At the PBEsol level, Gd3AlO (No. 115) (pressure: 3 GPa) shows an a-axis lattice constant of 4.674 Å, a c-axis lattice parameter of 4.677 Å, a ρ_calc of 8.366 g cm⁻³, an average nearest-neighbor distance of 2.530 Å, a smallest first-neighbour distance of aluminum of 3.301 Å and a longest Al–X distance (X = first-shell neighbor) of 3.311 Å.

At the r²SCAN level, Nb4Co3Ni3Cu2 (No. 6) ((001) plane strained biaxially by +0.8%) shows an a-axis lattice constant of 4.817 Å, a b lattice parameter of 7.736 Å, a c-axis lattice parameter of 4.790 Å, a ρ_calc of 9.148 g cm⁻³, an average nearest-neighbor distance of 2.488 Å and a smallest first-neighbour distance of niobium of 2.722 Å.

At the HSE06 level, SrZn2O3 (Immm) shows an a-axis lattice constant of 3.325 Å, a b lattice parameter of 4.275 Å, a c-axis lattice parameter of 10.44 Å, a ρ_calc of 5.962 g cm⁻³ and an average nearest-neighbor distance of 2.106 Å.

At the r²SCAN level, γ''-NbNi3 ((001) plane strained biaxially by +1.5%) shows an a-axis lattice constant of 3.659 Å, a c-axis lattice parameter of 7.298 Å, a ρ_calc of 9.142 g cm⁻³, an average nearest-neighbor distance of 2.584 Å, a smallest first-neighbour distance of nickel of 2.584 Å and a longest Ni–X distance (X = first-shell neighbor) of 2.587 Å. When unstrained NbNi3 (γ'' (body-centred tetragonal), I4/mmm) is measured, a = 3.624, c = 7.406 Å.

According to r²SCAN, Mo4WAl (No. 12) has an a-axis lattice constant of 9.893 Å, a b lattice parameter of 3.145 Å, a c-axis lattice parameter of 6.315 Å, a ρ_calc of 10.61 g cm⁻³, an average nearest-neighbor distance of 2.689 Å and a β (conventional cell) of 108.8 degrees.

At the r²SCAN level, PbHg2ZnTe4 (No. 160) shows an a-axis lattice constant of 4.301 Å, a c-axis lattice parameter of 42.78 Å, a ρ_calc of 8.605 g cm⁻³ and an average nearest-neighbor distance of 3.004 Å.

According to r²SCAN, Ta2Ir5RuSi4 (No. 139) has an a-axis lattice constant of 4.045 Å, a c-axis lattice parameter of 20.19 Å, a ρ_calc of 15.44 g cm⁻³ and an average nearest-neighbor distance of 2.544 Å.

At the r²SCAN level, ZrTaCSn (No. 156) shows an a-axis lattice constant of 3.303 Å, a c-axis lattice parameter of 28.42 Å, a ρ_calc of 9.967 g cm⁻³ and an average nearest-neighbor distance of 2.435 Å.

At the r²SCAN level, Zr2NbSi2 (No. 127) (uniaxial strain ε = -1.2% along [110]) shows an a-axis lattice constant of 6.848 Å, a c-axis lattice parameter of 3.762 Å, a ρ_calc of 6.241 g cm⁻³, an average nearest-neighbor distance of 2.584 Å, a smallest first-neighbour distance of zirconium of 2.690 Å and a longest Zr–X distance (X = first-shell neighbor) of 2.814 Å.

At the r²SCAN level, HfGe2 (No. 63) shows an a-axis lattice constant of 3.782 Å, a b lattice parameter of 15.03 Å, a c-axis lattice parameter of 3.742 Å, a ρ_calc of 10.12 g cm⁻³, an average nearest-neighbor distance of 2.664 Å and a smallest first-neighbour distance of hafnium of 2.754 Å. When it is measured, a = 3.815, b = 15.004, c = 3.78 Å (diffraction, on the paper's own axes).

According to PBEsol, Ti2MnFePt2Al2 (No. 115) has an a-axis lattice constant of 4.234 Å, a c-axis lattice parameter of 5.995 Å, a ρ_calc of 10.05 g cm⁻³ and an average nearest-neighbor distance of 2.591 Å.

According to r²SCAN, BaLa2MgS5 (No. 140) (uniaxial strain ε = -2% along [110]) has an a-axis lattice constant of 7.961 Å, a c-axis lattice parameter of 14.04 Å, a ρ_calc of 4.480 g cm⁻³, an average nearest-neighbor distance of 2.643 Å, a smallest first-neighbour distance of barium of 3.403 Å and a longest Ba–X distance (X = first-shell neighbor) of 3.509 Å.

According to PBEsol, Tl2LiMnH6 (No. 164) (pressure: 2 GPa) (remark: doubtful) has an a-axis lattice constant of 4.998 Å and a c-axis lattice parameter of 4.941 Å.

At the r²SCAN level, Ca5Mg (No. 12) shows an a-axis lattice constant of 13.64 Å, a b lattice parameter of 4.186 Å, a c-axis lattice parameter of 8.706 Å, a ρ_calc of 1.582 g cm⁻³, an average nearest-neighbor distance of 3.525 Å and a β (conventional cell) of 108.5 degrees.

At the PBEsol level, CrGa (No. 221) (uniaxial strain ε = -0.8% along [111]) shows an a-axis lattice constant of 3.012 Å, a ρ_calc of 7.396 g cm⁻³, an average nearest-neighbor distance of 2.591 Å, a smallest first-neighbour distance of chromium of 2.591 Å, a longest Cr–X distance (X = first-shell neighbor) of 2.614 Å and an average transverse strain of 0.180 %.

At the PBEsol level, MnAu8Cu2 (C2/m) (+0.75% biaxial strain in the (100) plane) shows an a-axis lattice constant of 14.06 Å, a b lattice parameter of 4.067 Å, a c-axis lattice parameter of 6.431 Å, a ρ_calc of 16.75 g cm⁻³, an average nearest-neighbor distance of 2.705 Å and a smallest first-neighbour distance of gold of 2.673 Å.

At the r²SCAN level, Ti3Sn (No. 63) (pressure: 4 GPa) shows an a-axis lattice constant of 5.673 Å, a b lattice parameter of 10.39 Å, a c-axis lattice parameter of 4.692 Å, a ρ_calc of 6.303 g cm⁻³, an average nearest-neighbor distance of 2.790 Å and a smallest first-neighbour distance of tin of 2.836 Å. Experiment gives Ti3Sn (Cmcm) a = 5.87, b = 10.37, c = 4.76 Å (93 K, powder X-ray diffraction, on the paper's own axes). Experiment gives Ti3Sn (P63/mmc) at ambient pressure a density of 6 g/cm³.

At the r2SCAN+rVV10 level, Bi3GaS3Te3 (No. 6) ((001) plane strained biaxially by +2.4%) shows an a-axis lattice constant of 7.302 Å, a b lattice parameter of 4.217 Å, a c-axis lattice parameter of 10.37 Å, a ρ_calc of 6.431 g cm⁻³, an average nearest-neighbor distance of 2.685 Å and a smallest first-neighbour distance of tellurium of 2.709 Å.

At the r²SCAN level, Ge3Si3C2 (No. 25) (uniaxial strain ε = -2.4% along [001]) shows an a-axis lattice constant of 3.545 Å, a b lattice parameter of 3.588 Å, a c-axis lattice parameter of 9.861 Å, a ρ_calc of 4.319 g cm⁻³, an average nearest-neighbor distance of 2.130 Å and a smallest first-neighbour distance of silicon of 2.018 Å.

At the r²SCAN level, MgZrRuRh (No. 216) shows an a-axis lattice constant of 6.356 Å, a ρ_calc of 8.267 g cm⁻³ and an average nearest-neighbor distance of 2.752 Å.

At the PBEsol level, ZnGeO3 (No. 38) shows an a-axis lattice constant of 3.014 Å, a b lattice parameter of 5.569 Å, a c-axis lattice parameter of 8.519 Å, a ρ_calc of 4.321 g cm⁻³ and an average nearest-neighbor distance of 1.804 Å.

According to r²SCAN, Ta5Nb (No. 164) (uniaxial strain ε = -1.5% along [0001]) has an a-axis lattice constant of 4.707 Å, a c-axis lattice parameter of 5.629 Å, a ρ_calc of 15.34 g cm⁻³, an average nearest-neighbor distance of 2.805 Å, a smallest first-neighbour distance of niobium of 2.815 Å and a longest Nb–X distance (X = first-shell neighbor) of 2.865 Å.

At the r²SCAN level, Cu12Zn3Sn (P4/mmm) (at 8 GPa) shows an a-axis lattice constant of 3.660 Å, a c-axis lattice parameter of 14.19 Å, a ρ_calc of 9.413 g cm⁻³, an average nearest-neighbor distance of 2.521 Å, a smallest first-neighbour distance of zinc of 2.507 Å and a longest Zn–X distance (X = first-shell neighbor) of 2.588 Å.

According to PBEsol, Pt2PdFe9 (No. 123) has an a-axis lattice constant of 3.674 Å, a c-axis lattice parameter of 11.03 Å, a ρ_calc of 11.15 g cm⁻³, an average nearest-neighbor distance of 2.595 Å, a smallest first-neighbour distance of iron of 2.593 Å and a longest Fe–X distance (X = first-shell neighbor) of 2.604 Å.